How well do first-principles methods describe MoSb2O6 (P-1)?

Volume
- calculated, r2SCANh: 14.28 Å³/atom
- calculated, r2SCAN meta-GGA: 14.34 Å³/atom
- calculated, r2SCAN+rVV10: 13.93 Å³/atom
- experiment: 14.04 Å³/atom (diffraction)
- experiment: 14.05 Å³/atom (diffraction)